Crystal  Symmetry  System  lab value  Method  Remark  Result
Co2Ti2Zr  No. 139  -  -  DFT-PBEsol  -  density 6.519 g/cm³; average nearest-neighbor distance 2.459 Å; length of lattice vector a 3.792 Å; cell length c 10.80 Å; mean distance d_avg of the 5 nearest atoms from the Ti site 2.401 Å
ordered In0.25Ga0.75S  No. 156  -  -  PET-OMAD-S (machine-learned potential)  doubtful: it includes the strain energy of another functional's geometry  enthalpy of formation -0.60 eV atom⁻¹
ordered PbSe0.5Te0.5  No. 10  P2/m ordering  -  DFT-PBEsol  doubtful: it includes the strain energy of another functional's geometry  energy relative to the ordered Pm structure 0.123 meV atom⁻¹
B6La  No. 221  at the lattice parameters of YB6  unstrained B6La (CaB6 type, Pm-3m): bulk modulus = 164 GPa  DFT-PBEsol  -  bulk modulus B_0 209 GPa
TiWNi4  C2/m  +1% biaxial strain in the (010) plane  -  DFT-PBE  -  calculated band-gap energy 0.00 eV
LaPd2Al3  P6/mmm  -  a = 5.508, c = 4.227 Å (diffraction)  DFT-PBEsol  -  density 6.577 g/cm³; average nearest-neighbor distance 2.721 Å; length of lattice vector a 5.469 Å; cell length c 4.217 Å; mean distance d_avg of the 8 nearest atoms from the Al site 2.684 Å
GeSn5  No. 8  (010) in-plane biaxial strain of +3.6%  -  PET-MAD-S 1.6 (machine-learned potential)  -  volume per atom 34.6 Å³ per atom
MnO4TiZn  No. 74  uniaxially strained by +0.75% along [001]  -  rigid-ion Morse (force field)  -  volume per atom 11.3 Å³ per atom
MnCoNi4O8  F-43m  -  -  DFT (r2SCAN)  -  highest spin moment of any atom 3.760 μ_B
AsFe  No. 194  starting prototype: wurtzite  AsFe (MnP type): ordered moment = 0.5 μB (for Fe, helical magnetic structure)  DFT-PBEsol  not the ground state  DOS near E_F (about ±0.2 eV) 1.250 states/eV per atom; ⟨v_F⟩ 2.409 10⁵ m/s; degree of spin polarisation around E_F -47.43 %; highest spin moment of any atom 1.538 μ_B; E − E(P63/mmc) 430.1 meV atom⁻¹
O2Zr  No. 12  -  O2Zr (P21/c): volume = 11.73 Å³/atom (298 K, diffraction)  SevenNet-0 (machine-learned potential)  -  volume per atom 15.4 Å³ per atom
CuGaLaS4  No. 107  at a pressure of 15 GPa  -  MACE-MPA-0 (machine-learned potential)  -  volume per atom 17.0 Å³ per atom